First-principles data

compound & space group & system & method & remark & result & experimental value \\
\hline
Ba3C & P63/mcm & - & MACE-MPA-0 (machine-learned potential) & - & formation enthalpy 0.36 eV/atom & - \\
InGaAl2SbAs3 & Pm & at 2 GPa & LDA & - & computed bandgap 0.00 eV & - \\
Mg5In2 & C2/m & +3% biaxial strain in the (100) plane, other dimensions held & PBEsol & - & DOS near E_F (about ±0.4 eV) 0.380 states/eV per atom; mean in-plane stress σ_∥ (positive = tensile) 2.583 GPa & - \\
CdSnSi2O7 & C2 & - & r2SCAN+rVV10 & - & m_h* (harmonic average over directions) 1.832 mₑ & - \\
ordered In0.75Ga0.25Se & P3m1 & - & PET-OMat-S+D3(BJ) (machine-learned potential) & - & lowest ω_opt(Γ) (< 0 if imaginary) 19.21 1/cm & - \\
CoNbS4 & - & sheet, uniaxial strain of +1.5% parallel to the shortest primitive vector & HSE06 & doubtful: the step to a band edge, which was taken from another method's bands, may not hold here & computed bandgap 1.18 eV & - \\
CoPd3 & P4/mmm & at 4 gigapascals & r²SCAN & - & total magnetic moment per atom 0.77 Bohr magnetons per atom & CoPd3 (alloy, Fm-3m) at ambient pressure: saturation moment per atom 0.85 μB (magnetic induction) \\
AgCd2AlS4 & Pmn21 & (001)-plane biaxial strain: +1% & PBEsol & - & cell length a 8.127 Å; b 6.936 Å; c 6.516 Å; density 4.412 g/cm3; average nearest-neighbor distance ⟨d_NN⟩ 2.362 Å; shortest S–neighbor distance in the first coordination shell 2.262 Å & - \\
V4AlS8 & F-43m & +3.38% shear strain between [001] and [110] & MACE-MPA-0 (machine-learned potential) & - & energy relative to the unstrained structure 2.975 meV per atom; shearing stress 1.609 GPa & - \\
PdInSn2 & P-3m1 & (10-10)-plane biaxial strain: +2.4% & revPBE & - & DOS near E_F (about ±0.2 eV) 0.397 states/eV per atom; Fermi velocity averaged over the Fermi surface 7.767 10⁵ m/s & - \\
niobium diselenide & - & sheet & PBE & - & average nearest-neighbor distance ⟨d_NN⟩ 2.615 Å; geometric thickness (center to center of the outermost atoms) 3.356 Å; cell length a 3.474 Å; ⟨d⟩ from the Nb site to its 6 NNs 2.615 Å & - \\
CoMnAs2 & Pmn21 & at 4 gigapascals & PBEsol & - & total magnetic moment per atom 0.26 Bohr magnetons per atom & - \\
InAl2GaPAs3 & Pm & +1% biaxial strain in the (001) plane & RPBE & doubtful & conduction-band effective mass 0.10 mₑ & - \\
InAl3AsP3 & Cm & - & PET-OMat-S (machine-learned potential) & - & atomic volume 22.8 A^3/atom & - \\
Sc2Mn9Co3P7 & Pm & - & PBE & - & cell length a 9.083 Å; b 3.550 Å; c 9.100 Å; conventional unit cell angle β 119.9 deg & - \\
Ru4BiP & P4mm & - & PBEsol & - & atomic volume 15.7 A^3/atom & - \\
GeSiN2O & Cc & +0.5% biaxial strain in the (100) plane & PBE & - & longest O bond length in the first coordination shell 1.780 Å; strain perpendicular to the (100) plane -0.199 % & - \\
Tl2Te5 & I4/m & - & PBEsol & - & atomic volume 33.6 A^3/atom & - \\
4H-carbon & - & - & r²SCAN & - & lowest ω_opt(Γ) (< 0 if imaginary) 399.6 1/cm & - \\
LaHfNO2 & Pmma & at 12 gigapascals & PBEsol & - & conduction-band effective mass 0.48 mₑ & - \\
ordered Ga0.5Al0.5P & P3m1 & - & r²SCAN & - & atomic volume 20.4 A^3/atom & - \\
ordered Cd0.5Zn0.5Se & P3m1 & constrained to the CdZnS2 lattice & PBEsol+D3 & - & conduction-band effective mass 0.10 mₑ & - \\
Ti3NiSi4 & Pmc21 & (001)-plane biaxial strain: -1% & PET-MAD-S 1.6 (machine-learned potential) & - & atomic volume 14.1 A^3/atom & - \\
ordered In0.5Al0.5BN2 & P3m1 & - & rev-vdW-DF2 & - & atomic volume 9.2 A^3/atom & - \\
bismuth-I & - & uniaxial [1-100] strain of +1.5% & PBEsol & doubtful & DOS near E_F (about ±0.2 eV) 0.071 states/eV per atom & - \\
AuScAg2 & Fm-3m & - & PBEsol & - & atomic volume 17.5 A^3/atom & - \\
ordered In0.5Ga0.5AlO3 & R3 & uniaxial [0001] strain of -2% & r²SCAN & - & atomic volume 9.6 A^3/atom & - \\
nickel monosilicide & Pmmn & uniaxial [100] strain of -0.75% & LDA & - & lowest ω_opt(Γ) (< 0 if imaginary) 178.7 1/cm & - \\
Hg3SeTe2 & I-4m2 & - & MACE-MPA-0 (machine-learned potential) & - & formation enthalpy -0.19 eV/atom & - \\
In2AlNAs2 & Imm2 & applied [001]–[010] shear of +1.2% & r²SCAN & - & average nearest-neighbor distance ⟨d_NN⟩ 2.328 Å; shortest In–neighbor distance in the first coordination shell 2.295 Å; longest In bond length in the first coordination shell 2.583 Å & - \\
PbSiCSn & P3m1 & at 4.5 GPa & PBE & - & computed bandgap 0.00 eV & - \\
Zr3Ni2Zn & Fd-3m & - & PBE & - & total magnetic moment per atom 0.00 Bohr magnetons per atom & - \\